DFT results

trigonal Ge3Si (P3m1)
functional: PET-OMAD-S (machine-learned potential)
remark: without LO-TO splitting
ω_max(Γ): 389 cm^-1

L12 AuPd3, +2% biaxial strain in the (110) plane
functional: r2SCAN
remark: without LO-TO splitting
ω_max(Γ): 195 cm^-1

trigonal Zn3MgS4 (P3m1), -3.6% uniaxial strain along [0001], other dimensions held
functional: PBEsol
remark: without LO-TO splitting
ω_max(Γ): 407 cm^-1

cubic BiNiCuAg (F-43m)
functional: PBE
remark: without LO-TO splitting
ω_max(Γ): 131 cm^-1

rock-salt ScN (Fm-3m)
functional: revTPSS
remark: without LO-TO splitting
ω_max(Γ): 327 cm^-1
measured: ScN (Fm-3m): highest zone-centre phonon = 340.7 cm⁻¹ (film, spectroscopic ellipsometry)

AlIn3 (Pm-3m)
functional: PBE
remark: without LO-TO splitting
ω_max(Γ): 131 cm^-1

trigonal Cd2AsCl (P3m1)
functional: PBEsol
remark: without LO-TO splitting
ω_max(Γ): 221 cm^-1

hexagonal zinc monosulfide (ZnS) (P6222)
functional: PET-OMAD-S (machine-learned potential)
remark: without LO-TO splitting
ω_max(Γ): 332 cm^-1
measured: ZnS (F-43m): highest zone-centre phonon = 276.9 cm⁻¹ (inelastic neutron scattering at room temperature)

defect chalcopyrite zinc gallium sulfide
functional: PBEsol
remark: without LO-TO splitting
ω_max(Γ): 362 cm^-1

ZrS2, sheet, on the lattice of ZrSe2
functional: PBEsol
remark: without LO-TO splitting
ω_max(Γ): 320 cm^-1

orthorhombic V3TaO8 (Cmmm)
functional: PET-OMat-S (machine-learned potential)
remark: without LO-TO splitting
ω_max(Γ): 817 cm^-1

L10 InMg, -1% biaxial strain in the (110) plane
functional: PET-OMat-S (machine-learned potential)
remark: doubtful: it relaxed to a cell whose proportions differ from the given one's by over 8%; without LO-TO splitting
ω_max(Γ): 191 cm^-1

zinc-blende AlP (F-43m), +1.6% biaxial strain in the (110) plane
functional: PBEsol
remark: without LO-TO splitting
ω_max(Γ): 427 cm^-1
measured: unstrained AlP (F-43m): zone-centre TO phonon = 54.6 meV (300 K)

NiPd5Ge2Si (Pm)
functional: MACE-MPA-0 (machine-learned potential)
remark: without LO-TO splitting
ω_max(Γ): 334 cm^-1

cubic AlInPt (F-43m)
functional: PBEsol
remark: without LO-TO splitting
ω_max(Γ): 220 cm^-1

TaHfWC3 (I4mm)
functional: PET-OMat-S (machine-learned potential)
remark: without LO-TO splitting
ω_max(Γ): 657 cm^-1

trigonal ZnCdSSe (P3m1), -0.8% uniaxial strain along [0001]
functional: PET-OMat-S (machine-learned potential)
remark: without LO-TO splitting
ω_max(Γ): 265 cm^-1

trigonal Zn3Hg3S5Se (P3m1)
functional: Stillinger-Weber (force field)
remark: without LO-TO splitting
ω_max(Γ): 448 cm^-1

cubic SnAgSc2 (F-43m), on the lattice of Li2AgSn
functional: PBE
remark: without LO-TO splitting
ω_max(Γ): 230 cm^-1

WMoTe4 (Cm), at 4 GPa
functional: PBE+D3(BJ)
remark: without LO-TO splitting
ω_max(Γ): 284 cm^-1

rhombohedral Al4NP2As (R3m)
functional: GFN1-xTB (tight binding)
remark: without LO-TO splitting
ω_max(Γ): 497 cm^-1

rhombohedral TiMg2GeO6 (R3)
functional: PET-OMat-S (machine-learned potential)
remark: without LO-TO splitting
ω_max(Γ): 677 cm^-1

cubic SrTiO3 (Pm-3m)
functional: PBEsol
remark: without LO-TO splitting
ω_max(Γ): 533 cm^-1
measured: highest zone-centre phonon = 546 cm⁻¹ (cubic perovskite, earlier experimental reports)

rhombohedral AlGaNP (R3m)
functional: PET-MAD-S 1.6 (machine-learned potential)
remark: without LO-TO splitting
ω_max(Γ): 653 cm^-1